DFT results

[WC] CdVO3 (space group I4/mcm): magnetic moment = 0.2 Bohr magnetons per atom; vs experimental value: CdVO3 (Pnma): net moment = 0.2 μB/atom (roughly, at 2 K, by SQUID magnetometry, on a polycrystal)
[BLYP] RuNi3Co2 (space group P3m1): magnetic moment = 0.7 Bohr magnetons per atom